When RhPdZnGa (space group No. 216) is calculated with PET-MAD-S 1.6 (machine-learned potential), the bulk modulus is 167 GPa.
We ran hybrid DFT (HSE06) on the (010) surface of Cd3ZnS3Te (space group Cm) (8.3 Å film) and found that its surface energy is 0.21 J/m².
When the CoCu$_{2}$Al$_{3}$(11-20) surface (space group No. 156) (slab thickness = 8.2 Å) is calculated with vdW-DF-cx, the net magnetic moment is 0.11 μB per atom.
When the Mn$_{2}$Co$_{3}$Al(010) surface (space group No. 65) (slab thickness = 11.9 Å) is calculated with hybrid DFT (HSE06), the computed band gap is 0.00 eV.
We ran HISS on the VIrGa(10-10) surface (space group No. 189) (slab thickness = 18.6 Å) and found that its computed band gap is 0.00 eV.
When Ba$_{2}$La$_{2}$CuAgO$_{8}$ (space group No. 38) is calculated with DFT (r2SCAN), the formation energy is -2.35 eV per atom.
We ran DFT-LDA on a sheet of Ga4TeSeS2 (space group Pm) (1 layer) (remark: doubtful) and found that its electron affinity is 4.14 eV.
We ran v2-sregTM on a lead substitutional on silver in FeAgCuO$_{4}$ (space group No. 15) (1 out of 4) and found that its density of states within about 0.4 eV of the Fermi level is 0.407 states/eV per atom, its spin polarisation near the Fermi level is -53.88 %, its net spin moment of the cell is 6.625 μB and its largest spin moment on one atom is 1.834 μB.
We ran hybrid DFT (HSE06) on BiInF$_{6}$ (space group No. 148) and found that its computed smallest direct gap is 6.098 eV.
When a titanium substitutional on tin in a sheet of HfZrSnS$_{6}$ (1 out of 4) is calculated with vdW-DF3-opt2, the electron affinity is 6.02 eV.
We ran hybrid DFT (HSE06) on the AlB2-type BaGa$_{2}$(11-20) surface (slab thickness = 13.1 Å) and found that its work function is 3.15 eV.
We ran DFT (r2SCAN) on the GaAl$_{4}$PAs$_{4}$(100) surface (space group No. 44) (slab thickness = 8.0 Å) and found that its computed smallest direct gap is 1.605 eV.
When a neutral O vacancy (4-fold site) in K2Pb2Ge2O7 (space group P-3) (26-atom cell, from the pure elements) is calculated with DFT (PBEsol), the formation energy is 3.29 eV.
When Sc$_{2}$MnAlC (space group No. 12) is calculated with DFT (r2SCAN), the volume is 15.3 Å³ per atom.
We ran DFT (r2SCAN) on a neutral hafnium-on-bismuth antisite defect in CuBiHfS$_{4}$ (space group No. 74) (28-atom supercell) and found that its computed widest gap near the Fermi level is 0.752 eV and its computed gap between filled and empty levels is 0.000 eV.
When CoPd (space group No. 166) is calculated with hybrid DFT (HSE06) (remark: doubtful: it includes the strain energy of another functional's geometry), the formation energy is -0.09 eV per atom.
We ran rev-vdW-DF2 on a bismuth substitutional on selenium (site 4 of 4) in 4H-NbSe$_{2}$ (space group No. 187) (1 out of 24) and found that its substitution energy is 1.75 eV.
When L12 Fe$_{3}$Ga is calculated with DFT-LDA, the density of states within about 0.4 eV of the Fermi level is 0.826 states/eV per atom, the spin polarisation near the Fermi level is -17.80 % and the largest spin moment on one atom is 2.260 μB. Experiment gives Fe3Ga (Fm-3m) an ordered moment of 1.7 μB (for Fe).
When a neutral copper monovacancy in CuGe (space group No. 194) (Ge-rich case, periodic cell with 32 atoms) is calculated with hybrid DFT (HSE06) (remark: doubtful: it includes the strain energy of another functional's geometry), the formation energy is 0.88 eV.
We ran PBEsol+DMFT on an iron substitutional on vanadium in spinel Mg$_{2}$VO$_{4}$ (1 out of 4) and found that its largest lasting moment of a d shell in the paramagnet is 4.702 μB and its largest instantaneous moment of a d shell is 4.730 μB.
We ran PET-MAD-S 1.6 (machine-learned potential) on RbNaMg2Bi2 (space group P4mm) and found that its bulk modulus is 16 GPa.
We ran DFT (PBEsol) on a neutral hafnium monovacancy (site 2 of 2) in Hf$_{4}$ZnGaN$_{2}$ (space group No. 187) (32-atom cell, chemical potentials of the pure elements) and found that its formation energy is 3.53 eV.
We ran WC on the Mg$_{3}$HfPd$_{4}$(110) surface (space group No. 123) (slab thickness = 6.9 Å) and found that its work function is 3.88 eV.
We ran DFT (PBEsol) on the Pt$_{2}$NiAl$_{4}$(10-10) surface (space group No. 166) (slab thickness = 3.6 Å) and found that its density of states within about 0.2 eV of the Fermi level is 0.612 states/eV per atom.